Formula & Symmetry & Theory & Result & experiment \\
\hline
NaLa6OsI12 & R-3 & r2SCAN+rVV10 & maximum spin moment within an atomic sphere 0.16 μ_B & - \\
Li₄Fe₃TeO₁₂ & P2, No. 3 & r2SCAN+U & maximum spin moment within an atomic sphere 3.28 μ_B & - \\
Y₅Co₂In₄ & Pbam, No. 55 & DFT (r2SCAN) & maximum spin moment within an atomic sphere 1.50 μ_B; ΔE (lowest non-altermagnetic order minus lowest altermagnetic order) -16 meV per magnetic atom & - \\
PuBr5Cl & Cm & r2SCAN+rVV10 & maximum spin moment within an atomic sphere 3.99 μ_B & - \\
Y₆IrO₁₂ & R3̄, No. 148 & DFT (r2SCAN) & maximum spin moment within an atomic sphere 1.22 μ_B & - \\
Hf5Fe4Ag & P4/mmm & DFT (r2SCAN) & maximum spin moment within an atomic sphere 1.36 μ_B & - \\
Na₂CaPuSe₄ & P2/m, No. 10 & r2SCAN+rVV10 & maximum spin moment within an atomic sphere 4.21 μ_B & - \\
Y₄MnS₇ & Cm, No. 8 & DFT (r2SCAN) & maximum spin moment within an atomic sphere 4.35 μ_B & - \\
BaLa₂VO₅ & Immm, No. 71 & r2SCAN+U & maximum spin moment within an atomic sphere 1.94 μ_B & - \\
Mg₂GaCr₃S₈ & R3̄m, No. 166 & DFT (r2SCAN) & maximum spin moment within an atomic sphere 2.78 μ_B & - \\
CoPt₁₂Zn₃ & P4/mmm, No. 123 & DFT (r2SCAN) & maximum spin moment within an atomic sphere 2.34 μ_B & - \\
CaMn₂P₂ & P3̄m1, No. 164 & DFT (r2SCAN) & maximum spin moment within an atomic sphere 3.84 μ_B & ordered moment = 4.2 μB (single crystal, for Mn, 6 K, single-crystal neutron diffraction) \\
Rb₂MoCl₆ & R3̄m, No. 166 & r2SCAN+U+rVV10 & maximum spin moment within an atomic sphere 1.44 μ_B & - \\
Mn2HfTe4 & C2/m & r2SCAN+rVV10 & maximum spin moment within an atomic sphere 4.29 μ_B & - \\
Ba₂AgF₈ & Immm, No. 71 & DFT (r2SCAN) & maximum spin moment within an atomic sphere 0.47 μ_B & - \\
Pu₂(CN₂)₃ & C2/m, No. 12 & DFT (r2SCAN) & maximum spin moment within an atomic sphere 4.47 μ_B & - \\